{"formula": "Rb₃YU₂Te₆ (rubidium yttrium uranium telluride)", "sg": "#12", "xc": "r2SCAN+rVV10", "field gradient Vzz (Y) [×10²¹ V/m²]": 0.059, "field gradient's asymmetry (Y)": 0.53}
{"formula": "TiNi₅P (titanium nickel phosphide)", "sg": "#123", "xc": "r2SCAN meta-GGA", "mean interband ε2 from 800 to 2500 nm": 37}
{"formula": "BaLa2In2Se7", "sg": "Pbam", "xc": "r2SCAN+rVV10", "energy above hull [meV/atom]": 0.0, "cohesive energy [eV/atom]": 4.63, "density [g/cm³]": 6.01}
{"formula": "TlSb₃S₅", "sg": "#14", "xc": "r2SCAN+rVV10", "volume [Å³ per atom]": 25.8, "observed": "volume 25.59 Å³/atom (diffraction)"}
{"formula": "La2PtCu3", "sg": "Fmmm", "xc": "r2SCAN meta-GGA", "colour CIELAB (L*)": 71, "colour CIELAB (a*)": 4, "colour CIELAB (b*)": -7, "colour CIELAB (C*)": 8}
{"formula": "intermetallic La₃Ni₂Ga₂", "sg": "#57", "xc": "r2SCAN meta-GGA", "remark": "metallic, and in good metals electrons carry most of the heat", "bulk over shear modulus": 2.40, "longitudinal sound speed [km/s]": 3.78, "transverse sound speed [km/s]": 1.96, "mean sound speed [km/s]": 2.19, "Debye temperature [K]": 231, "minimum lattice thermal conductivity [W/(m K)]": 0.54}
{"formula": "intermetallic La₂PtAu₃", "sg": "#25", "xc": "r2SCAN meta-GGA", "mean Bader basin volume (La) [Å³]": 21.3, "mean Bader basin volume (Pt) [Å³]": 25.2, "mean Bader basin volume (Au) [Å³]": 25.7}
{"formula": "K₃BiO₄ (potassium bismuth oxide)", "sg": "#2", "xc": "r2SCAN meta-GGA", "elastic constant (C44) [GPa]": 20.3, "elastic constant (C55) [GPa]": 13.7, "elastic constant (C66) [GPa]": 21.7, "elastic constant (C14) [GPa]": -2.5, "elastic constant (C15) [GPa]": 8.6, "elastic constant (C16) [GPa]": 0.8}
{"formula": "CH₁₀AlFN₂O₆P₂", "sg": "#63", "xc": "r2SCAN+rVV10", "mean Bader basin volume (N) [Å³]": 17.3, "mean Bader basin volume (H) [Å³]": 3.1, "mean Bader basin volume (Al) [Å³]": 3.1, "mean Bader basin volume (C) [Å³]": 12.8, "mean Bader basin volume (P) [Å³]": 3.4, "mean Bader basin volume (O) [Å³]": 16.8}
{"formula": "intermetallic Mg₂Ir₂Al", "sg": "#127", "xc": "r2SCAN meta-GGA", "unscreened plasma energy of free electrons [eV]": 4.02, "least unscreened plasma energy over polarisations [eV]": 2.62, "lowest plasmon [eV]": 14.59, "interband onset [eV]": 0.71, "sunlight absorbed by an opaque piece [%]": 50, "daylight through a 10 nm film [%]": 23}
{"formula": "intermetallic Pd₃Sn₄", "sg": "#12", "xc": "r2SCAN meta-GGA", "elastic constant (C11) [GPa]": 167, "elastic constant (C12) [GPa]": 81.4, "elastic constant (C13) [GPa]": 71.1, "elastic constant (C22) [GPa]": 140, "elastic constant (C23) [GPa]": 88.9, "elastic constant (C33) [GPa]": 153}
{"formula": "Na₃La₂PuSe₆ (sodium lanthanum plutonium selenide)", "sg": "#12", "xc": "r2SCAN+rVV10", "sizes of spin moments (with spin-orbit coupling, Pu) [μB]": 4.65, "net spin moment (with spin-orbit coupling) [μB per formula unit]": 4.86}